Calculated properties

AuCu2SbS4 (I-42m), +2% uniaxial strain along [001] by HSE06 hybrid DFT (remark: doubtful) => computed band gap E_g 0.54 eV
Sr₄CdSnP₂As₂ (Pm, monoclinic) by r2SCAN meta-GGA => computed band gap E_g 0.91 eV
MgZnY (P-62m, hexagonal) by r2SCAN-L => computed band gap E_g 0.00 eV
AgCuHgSnTe₄ (I-4, tetragonal), at 4 gigapascals by HSE06 hybrid DFT => computed band gap E_g 0.48 eV
Ti₂Nb (I4/mmm, tetragonal) by LAK => computed band gap E_g 0.00 eV [expt.: Ti2Nb (phase not stated): band gap 0 eV (a metal, no gap)]
In3Sc2Os (P4/mmm) by r2SCAN meta-GGA => computed band gap E_g 0.00 eV
ordered In₀.₂₅Ga₀.₅Al₀.₂₅P (I-4, tetragonal) by r2SCAN+D4 => computed band gap E_g 1.93 eV
xenotime-type lutetium orthophosphate, uniaxial strain ε = +1.5% along [001] by sX-LDA => computed band gap E_g 7.65 eV [expt.: unstrained LuPO4 (I41/amd): optical gap 8.6 eV (host exciton creation energy)]
In4PAsBi2 (P-42m), on the lattice of In4PAsSb2 by HSE06 hybrid DFT => computed band gap E_g 0.00 eV
C₆H₄ClNO₂ (P1, triclinic), at 3 gigapascals by r2SCAN+D3(BJ) => computed band gap E_g 3.11 eV
chalcopyrite silver thiogallate, +1.5% [001] uniaxial strain, lateral dimensions fixed by HSE06 hybrid DFT => computed band gap E_g 2.18 eV [expt.: unstrained AgGaS2 (I-42d): band gap 2.67 eV]
ordered Ba₀.₅Ca₀.₅As (P-6m2, hexagonal), uniaxial strain ε = +2% along [1-100] by HSE06 hybrid DFT => computed band gap E_g 0.53 eV